Simulation summary

Calculations on CdIn2Se2Te2 (space group Fmm2) with MACE-MPA-0 (machine-learned potential) yield an energy difference ΔE with respect to the C2 ordered configuration of 2.961 meV/atom.
Calculations on CsKGe₂Br₆ (space group Pm) ([100] axis strained uniaxially by -3%) with r2SCAN yield an elastic strain energy of 1.932 meV/atom and a uniaxial stress (+ tensile, − compressive) of -0.559 GPa.
With MACE-MPA-0 (machine-learned potential), we obtain for willemite-II Si3N4 (space group I-43d) (-1.2% uniaxial strain along [111]) an atomic volume of 9.7 Å^3/atom. Measurements on unstrained Si3N4 (P63/m) find a volume of 10.39 Å³/atom (150 K, diffraction).
With PET-OMat-S (machine-learned potential), we obtain for ZrCr₄N₅ (space group I4/mmm) a ΔH_f of -0.66 eV per atom.
With PBE+D3(BJ), we obtain for SnCl₄ (space group P2/c) an atomic volume of 27.2 Å^3/atom.
With PBE, we obtain for LiCrS₂ (space group C2/m) a net magnetic moment μ of 0.00 μ_B/atom.
With TPSS, we obtain for Pb2CdAs2 (space group Cmc21) (+4.5% shear strain between [100] and [001]) a theoretical band gap of 0.39 eV.
Calculations on Ta2NbSbO10 (space group Pmm2) with PBEsol (remark: without LO-TO splitting) yield an ω_max(Γ) of 861 cm⁻¹.